Experiment gives Mg3As2 (Pn-3m) a volume of 22.70 Å³/atom (diffraction). With LDA, we obtain for trigonal magnesium arsenide a V/N of 20.7 A^3/atom. When unstrained ZnGeN2 (Pna21) is measured, the volume is 11.40 Å³/atom (diffraction). Calculations on β-NaFeO2-type zinc germanium nitride ((001) in-plane biaxial strain of +2.4%) with CHGNet 0.3.0+D3(BJ) (machine-learned potential) yield a V/N of 11.7 A^3/atom. Calculations on ZrGeSi2O8 (C2/m, monoclinic) (ε_biax = +2.4% in the (001) plane, all other strains zero) with GW (G0W0@PBE) yield a calculated energy gap of 4.62 eV. With PBEsol, we obtain for TiTaN2 (P3m1, trigonal) (lattice fixed to that of TiWN2) a N(E) within ~0.2 eV of E_F of 0.666 states/eV per atom and an average v_F of 3.036 10⁵ m/s.